At the WC level, a 2D sheet of ordered Sn0.5Ge0.5S0.5Se1.5 (remark: doubtful) shows an E_vac − E_VBM of 5.90 eV.
At the PBEsol level, the (11-20) surface of ZnGeN2 (R3m) (9.5 Å film) shows an E_vac − E_VBM of 5.38 eV.
According to LDA, marcasite-type OsP2(010) surface (Pnnm) (17.7 Å thick) has an E_vac − E_VBM of 5.66 eV.
According to HSE06, tetragonal ordered PbS0.5Se0.5(100) surface (P4/nmm) (8.6 Å thick) has an E_vac − E_VBM of 4.86 eV.
At the BLYP level, a slab cut parallel to the (100) plane of ZrO2 (roughly 9 angstroms thick) shows an E_vac − E_VBM of 4.95 eV.
When GaP (F-43m) is measured, the ionisation energy is 5.86 eV. According to PBE, wurtzite GaP(10-10) surface (P6_3mc) (13.3 Å thick) has an E_vac − E_VBM of 5.23 eV.
According to PBEsol, trigonal ordered PbS0.5Te0.5(11-20) surface (P3m1) (6.5 Å thick) has an E_vac − E_VBM of 4.64 eV.
At the PBE level, rhombohedral ordered GaP0.2As0.8(11-20) surface (R3m) (4.0 Å thick) shows an E_vac − E_VBM of 5.29 eV.
Experimentally, SiO2 (amorphous) has an ionisation energy of 9.4 eV. At the LDA level, alpha-cristobalite SiO2(001) surface (P4_12_12) (8.6 Å thick) shows an E_vac − E_VBM of 8.20 eV.
At the PBEsol level, the (11-20) surface of Ge2SbAuTe5 (P3m1) (8.6 Å film) shows an E_vac − E_VBM of 4.64 eV.
According to HSE06@PBE, tetragonal ZrGeO4(100) surface (I-4m2) (7.7 Å thick) has an E_vac − E_VBM of 7.91 eV.
At the revPBE+D3(BJ) level, a 2D sheet of rhombohedral ordered GaSe0.5S0.5 (R3m) (3-layer slab) (remark: doubtful) shows an E_vac − E_VBM of 5.87 eV.
According to PBE, a slab cut parallel to the (100) plane of Al3P2As (parent-cubic {110} orientation, thickness of about 8 Å, with replacement of the outermost arsenic by nitrogen) has an E_vac − E_VBM of 5.26 eV.
According to LAK, arsenic-site phosphorus in a sheet of WAsBr (in-plane biaxial strain ε = +2%, substitution fraction 1/12) (remark: doubtful) has an E_vac − E_VBM of 6.06 eV.
According to LDA, tetragonal GeSc2Te4(100) surface (I-4m2) (8.9 Å thick) has an E_vac − E_VBM of 4.93 eV.
At the PBE+D3(BJ) level, a 2D sheet of rhombohedral ordered In0.5Ga0.5S0.5Se0.5 (R3m) (2-layer slab) shows an E_vac − E_VBM of 5.77 eV.
According to LDA, orthorhombic Ta2O5(110) surface (Cmmm) (7.3 Å thick) has an E_vac − E_VBM of 6.92 eV.
According to r2SCAN, orthorhombic SnSi2(100) surface (Imma) (H-terminated 4.0 Å slab) has an E_vac − E_VBM of 4.98 eV.
As measured, MoS2 (2H monolayer, P63/mmc) has an ionisation energy of 6.02 eV (monolayer, UPS). At the HSE06@PBE level, a sheet of 3R-MoS2 (R3m) (5 layers) (remark: doubtful) shows an E_vac − E_VBM of 5.46 eV.
According to SCAN, the (001) surface of clausthalite (PbSe) (15.3 Å thick) has an E_vac − E_VBM of 4.55 eV.
At the HSE06 level, tetragonal LiSbTe2(100) surface (P-42_1m) (11.0 Å thick) shows an E_vac − E_VBM of 5.10 eV.
According to LDA, a 2D sheet of rhombohedral ScCl3 (R-3) (2-layer slab) has an E_vac − E_VBM of 8.22 eV.
At the HSE06 level, a neutral S vacancy in a sheet of SnS2 (36-atom cell) shows an E_vac − E_VBM of 6.24 eV.
At the PBEsol level, trigonal ordered Si0.5Ge0.25Sn0.25(11-20) surface (P3m1) (H-terminated 6.1 Å slab) shows an E_vac − E_VBM of 5.06 eV.